First-principles data

- CuFe4Hf (space group F-43m, cubic): PBEsol+DMFT calculated band gap 0.0 eV
- Al2Bi2Ca (space group P6_3/mmc, hexagonal), lattice parameters set to CaIn2Bi2 values: HSE06 bulk modulus 24 GPa
- MoTi5 (space group P-3m1, trigonal): MACE-MPA-0 (machine-learned potential) (remark: doubtful: the cell is unstable against strain in DFT) elastic constant C44 23.18 GPa, Poisson's ratio (Hill average) 0.413, longitudinal speed of sound in a polycrystal 4.945 km/s, transverse speed of sound in a polycrystal 1.904 km/s, elastic Debye temperature 251.9 K
- ordered Cs0.5Rb0.5LaO2 (space group P-6m2, hexagonal): GW (G₀W₀@r2SCAN) calculated band gap 4.4 eV
- uranium monobismuthide (space group Pm-3m, cubic): HSE06 magnetic moment 1.6 μB per atom
- CaLaZn (space group I4mm, tetragonal): r²SCAN calculated band gap 0.0 eV
- CFeGaLa2 (space group P4/mmm, tetragonal): vdW-DF2 calculated band gap 0.0 eV
- Hg2CuTi-type CoGeMn2, [110] axis strained by +3.6%, remaining dimensions unchanged: PBEsol (remark: doubtful) calculated band gap 0.0 eV
- copper germanium sulfide (space group Imm2, orthorhombic), biaxial ε∥ = +1.5%, (001) plane: vdW-DF3-opt1 density of states within about 0.2 eV of the Fermi level 0.111 states/eV per atom
- L10 AuCu (space group P4/mmm), -0.8% uniaxial strain along [110]: r²SCAN (remark: doubtful) mean Fermi velocity 9.803 10⁵ m/s
- ordered CdS0.5Se0.25Te0.25 (space group P-4m2, tetragonal): revTPSS formation energy -0.5 eV per atom
- C14H12Cl6Si2 (space group P-1, triclinic), biaxial ε∥ = +1%, (001) plane: rVV10 volume 13 Å³ per atom; vs measured: unstrained C14H12Cl6Si2 (P-1): volume 13.78 Å³/atom (293 K, diffraction)
- BaCaNbO6Sc (space group R3, rhombohedral): SevenNet-0 (machine-learned potential) volume 14 Å³ per atom
- 36H-silicon carbide (space group P3m1, trigonal): r2SCAN+D4 volume 10 Å³ per atom; vs measured: volume 10.33 Å³/atom (diffraction)
- ordered Mg0.5Zn0.25Cd0.25Se0.25Te0.75 (space group Pm, monoclinic): HSE06 mean distance from the Zn site to its 4 nearest neighbours 2.638 Å
- CaK2Se4Sn (space group P2/m, monoclinic): r²SCAN volume 29 Å³ per atom